DFT results

La<sub>2</sub>MgSi<sub>2</sub> [P4/mbm] by r²SCAN → bulk modulus B 65 GPa
ZrTi<sub>6</sub>Sn<sub>4</sub> [R-3m] by r2SCAN+rVV10 → bulk modulus B 113 GPa
Pd<sub>5</sub>Al [Pnma] by r²SCAN → bulk modulus B 178 GPa
Ta3Nb13 [Amm2] by r²SCAN → bulk modulus B 181 GPa
Ba8Pt5 [Amm2] by r²SCAN → bulk modulus B 31 GPa
Mn<sub>6</sub>Co<sub>5</sub>Ge [Cmmm] by r²SCAN → bulk modulus B 104 GPa
LaScIr [P4/nmm] by r2SCAN+rVV10 → bulk modulus B 88 GPa
Nb<sub>4</sub>Al<sub>3</sub>C<sub>6</sub> [P6<sub>3</sub>/mmc] by r²SCAN → bulk modulus B 243 GPa
half-Heusler TiNiSb by r2SCAN+rVV10 → bulk modulus B 138 GPa
HfTaPd<sub>6</sub> [P6<sub>3</sub>/mmc] by r²SCAN → bulk modulus B 211 GPa
Pd<sub>2</sub>GaTe [P2<sub>1</sub>/c] by r²SCAN → bulk modulus B 95 GPa
K<sub>3</sub>Au<sub>5</sub>In [Imma] by r²SCAN → bulk modulus B 46 GPa
Pr<sub>2</sub>Ni<sub>2</sub>Hg [Cmmm] by r²SCAN → bulk modulus B 72 GPa
Ta7Ni6 [R-3m] by r²SCAN → bulk modulus B 231 GPa
Ba<sub>2</sub>Nd<sub>2</sub>Fe<sub>4</sub>O<sub>11</sub> [Cmmm] by r2SCAN+U → bulk modulus B 159 GPa
Ba<sub>3</sub>O<sub>2</sub> [I4<sub>1</sub>md] by r2SCAN+rVV10 → bulk modulus B 20 GPa
ordered InAs<sub>0.75</sub>P<sub>0.25</sub> [Pmm2] by r2SCAN+rVV10 → bulk modulus B 63 GPa
Ca<sub>2</sub>LaGeN [P4/mmm] by r2SCAN+rVV10 → bulk modulus B 71 GPa
Ag3Hg2In3Te8 [P-4] by r2SCAN+rVV10 → bulk modulus B 43 GPa
Lu<sub>24</sub>Cu<sub>7</sub>FeO<sub>48</sub> [P-1] by r2SCAN+U → bulk modulus B 167 GPa
Nd<sub>3</sub>Dy [P6<sub>3</sub>/mmc] by r2SCAN+rVV10 → bulk modulus B 34 GPa
Cr3C2 [Cmcm] by GGA-PBEsol → bulk modulus B 337 GPa; vs measured: Cr3C2 (Pnma): bulk modulus 292 GPa (powder, synchrotron XRD in a diamond anvil cell to 44.5 GPa)
HfFe<sub>6</sub>Ge<sub>6</sub> [P6/mmm] by r²SCAN → bulk modulus B 144 GPa
TaV<sub>2</sub>C [C222<sub>1</sub>] by r²SCAN → bulk modulus B 238 GPa